First-principles data

BaTeI in C2/m by rev-vdW-DF2 => calculated widest band gap in the vicinity of the Fermi level 0.942 eV, calculated energy gap between occupied and unoccupied states 0.942 eV
Ga₅P₂As₂Sb in C2, Se_As center, sublattice concentration 1/6 by r2SCAN meta-GGA => calculated widest band gap in the vicinity of the Fermi level 1.111 eV, calculated energy gap between occupied and unoccupied states 0.000 eV
Al6PAs5 in P-4m2 by revTPSS => calculated widest band gap in the vicinity of the Fermi level 1.380 eV, calculated energy gap between occupied and unoccupied states 1.380 eV
KMg₄Sb₃ in P4/mmm, Ag_Mg center, sublattice concentration 1/16 by DFT-LDA => calculated widest band gap in the vicinity of the Fermi level 0.751 eV, calculated energy gap between occupied and unoccupied states 0.000 eV
delafossite ScCuO₂ in R3̄m, Ag_Sc center, 14.3% Ag-doped by HSE06 hybrid DFT => calculated widest band gap in the vicinity of the Fermi level 3.104 eV, calculated energy gap between occupied and unoccupied states 0.480 eV, total spin moment m_s of the cell 2 μB, largest on-site spin moment 0.506 μB [experiment: undoped ScCuO2 (3-layer polytype, R-3m): optical gap = 3.88 eV (powder, UV-vis absorption spectra)]
Mg₃ZnGe₂O₈ in R3̄m by evGW0@r2SCAN => calculated widest band gap in the vicinity of the Fermi level 5.518 eV, calculated energy gap between occupied and unoccupied states 5.518 eV
InAlPSb in P2221 by r2SCAN meta-GGA => calculated widest band gap in the vicinity of the Fermi level 0.682 eV, calculated energy gap between occupied and unoccupied states 0.682 eV
Cd5ZnSe4Te2 in Cm, neutral Se vacancy (site 1 of 4), 36-atom cell by HISS+SOC => calculated widest band gap in the vicinity of the Fermi level 1.884 eV, calculated energy gap between occupied and unoccupied states 1.884 eV
ScInO3 in R3 by HSE06 hybrid DFT => calculated widest band gap in the vicinity of the Fermi level 4.658 eV, calculated energy gap between occupied and unoccupied states 4.658 eV
Ba2UCu2S5 in C2/m by HISS (remark: doubtful) => calculated widest band gap in the vicinity of the Fermi level 1.752 eV
scheelite-type ZrGeO₄, Zn_Zr center, sublattice concentration 1/8 by r2SCAN+D3(BJ)-ATM => calculated widest band gap in the vicinity of the Fermi level 4.379 eV, calculated energy gap between occupied and unoccupied states 0.000 eV
In₇GaTe₃Se₅ in P3m1, V_Se (q = 0) center (site 2 of 5), periodic cell with 48 atoms by HSE06+D3(BJ) => calculated widest band gap in the vicinity of the Fermi level 0.707 eV, calculated energy gap between occupied and unoccupied states 0.707 eV